First-principles data

Task: estimate the DFT-r2SCAN result for a sheet of WS2 (-1% biaxial strain in its plane) (remark: without LO-TO splitting).
Answer: highest zone-center phonon 442 cm⁻¹

Task: estimate the DFT-PBEsol result for Ba2LaSbO6 (space group R-3) (remark: without LO-TO splitting).
Answer: highest zone-center phonon 708 cm⁻¹

Task: estimate the MACE-MPA-0 (machine-learned potential) result for As1 Au2 Ba2 Bi1 Pt2 Sn2 (space group Pm, No. 6) (remark: without LO-TO splitting).
Answer: highest zone-center phonon 172 cm⁻¹

Q: What does EAM (force field) give for Co1 Fe3 Pd4 (space group P4/mmm, No. 123) (remark: without LO-TO splitting)?
A: The highest zone-center phonon is 249 cm⁻¹.

Task: estimate the DFT-PBEsol result for Al1 B1 Ga3 P5 (space group R3m, No. 160) (remark: without LO-TO splitting).
Answer: highest zone-center phonon 703 cm⁻¹

Task: estimate the DFT-PBEsol result for B4 Cr1 W1 (space group P6/mmm, No. 191) (remark: without LO-TO splitting).
Answer: highest zone-center phonon 896 cm⁻¹

Task: estimate the MACE-MPA-0 (machine-learned potential) result for Au8 Ga4 Li1 Mg1 Zn2 (space group I4/mmm, No. 139) (remark: without LO-TO splitting).
Answer: highest zone-center phonon 305 cm⁻¹

Q: What does MACE-MPA-0 (machine-learned potential) give for ZrRuIr2 (space group P4/mmm) (remark: without LO-TO splitting)?
A: The highest zone-center phonon is 195 cm⁻¹.

Task: estimate the MACE-MPA-0 (machine-learned potential) result for Ni3 Pb4 (space group C2/m, No. 12) (remark: without LO-TO splitting).
Answer: highest zone-center phonon 168 cm⁻¹

Q: What does rVV10 give for C3H6N8O6 (space group P-1) (at 2 GPa) (remark: doubtful: the cell isn't fully relaxed; without LO-TO splitting)?
A: The highest zone-center phonon is 3454 cm⁻¹.

Q: What does EAM (force field) give for Fe2PdPt6 (space group C2/m) (remark: without LO-TO splitting)?
A: The highest zone-center phonon is 204 cm⁻¹.

Q: What does PET-OMat-S (machine-learned potential) give for LaPtGa5 (space group P4/mmm) (remark: without LO-TO splitting)?
A: The highest zone-center phonon is 197 cm⁻¹.

Q: What does rVV10 give for C24H12Cl4N4O2S8 (space group P-1, No. 2) (remark: without LO-TO splitting)?
A: The highest zone-center phonon is 3194 cm⁻¹.

Q: What does DFT-PBEsol give for Cu1 Mn2 Nb1 O6 (space group R3, No. 146) (remark: without LO-TO splitting)?
A: The highest zone-center phonon is 664 cm⁻¹.

Task: estimate the DFT-PBEsol result for Al5 B1 In2 N8 (space group Cm, No. 8) (remark: without LO-TO splitting).
Answer: highest zone-center phonon 854 cm⁻¹

Task: estimate the DFT-r2SCAN result for B2 HfRu (space group Pm-3m) (+1.5% uniaxial strain along [111]) (remark: without LO-TO splitting).
Answer: highest zone-center phonon 171 cm⁻¹

Q: What does PET-OMat-S (machine-learned potential) give for Ca3MgZn2N2P2 (space group Pm) (remark: without LO-TO splitting)?
A: The highest zone-center phonon is 584 cm⁻¹.

Q: What does PET-OMat-S (machine-learned potential) give for Ge1 Pt7 (space group Fm-3m, No. 225) (remark: without LO-TO splitting)?
A: The highest zone-center phonon is 192 cm⁻¹.

Task: estimate the DFT-PBEsol result for Li1 Rb1 Se1 (space group P4/nmm, No. 129) (under uniaxial strain of -2.4% in the [100] direction) (remark: without LO-TO splitting).
Answer: highest zone-center phonon 362 cm⁻¹

Task: estimate the rVV10 result for C22H24Se4 (space group P-1, No. 2) (using the C22H24S4 cell parameters) (remark: without LO-TO splitting).
Answer: highest zone-center phonon 3131 cm⁻¹

Q: What does DFT-PBEsol give for Hg2 Po1 Te1 (space group P4/mmm, No. 123) (under uniaxial strain of +3% in the [110] direction, other dimensions fixed) (remark: without LO-TO splitting)?
A: The highest zone-center phonon is 112 cm⁻¹.

Q: What does PET-OMat-S (machine-learned potential) give for C1 Sn13 (space group I-4m2, No. 119) (remark: without LO-TO splitting)?
A: The highest zone-center phonon is 307 cm⁻¹.

Q: What does PET-OMat-S (machine-learned potential) give for V2Ni5Pd5 (space group Pmmm) (remark: without LO-TO splitting)?
A: The highest zone-center phonon is 260 cm⁻¹.

Task: estimate the PET-OMAD-S (machine-learned potential) result for Ag4 Ca1 Ge2 Pb1 S8 (space group P222, No. 16) (remark: without LO-TO splitting).
Answer: highest zone-center phonon 379 cm⁻¹

Q: What does DFT-PBEsol give for BaLa2Cu (space group R-3m) (remark: without LO-TO splitting)?
A: The highest zone-center phonon is 140 cm⁻¹.

Task: estimate the MACE-MPA-0 (machine-learned potential) result for Pt1 Sn1 Te6 Zr1 (space group Cm, No. 8) (remark: without LO-TO splitting).
Answer: highest zone-center phonon 170 cm⁻¹

Q: What does PET-OMAD-S (machine-learned potential) give for ordered Ge0.5Sn2.5N4 (space group F-43m, No. 216) (remark: without LO-TO splitting)?
A: The highest zone-center phonon is 759 cm⁻¹.

Q: What does DFT-HSE06 give for Ti3 W5 (space group Im-3m, No. 229) (remark: without LO-TO splitting)?
A: The highest zone-center phonon is 297 cm⁻¹.

Task: estimate the DFT-PBEsol result for Ca3 Fe1 Nb2 O9 (space group P-3m1, No. 164) (remark: without LO-TO splitting).
Answer: highest zone-center phonon 832 cm⁻¹

Task: estimate the PET-OMat-S (machine-learned potential) result for wurtzite CdO (under uniaxial strain of +1% in the [11-20] direction) (remark: without LO-TO splitting).
Answer: highest zone-center phonon 421 cm⁻¹
As measured, unstrained CdO (rocksalt, Fm-3m) has a highest zone-centre phonon of 262 cm⁻¹ (infrared measurements).

Task: estimate the rVV10 result for C2H6P10S2 (space group P-1) (remark: without LO-TO splitting).
Answer: highest zone-center phonon 2289 cm⁻¹

Task: estimate the PET-OMAD-S (machine-learned potential) result for As3 Cu1 Sn2 (space group Cc, No. 9) (remark: without LO-TO splitting).
Answer: highest zone-center phonon 251 cm⁻¹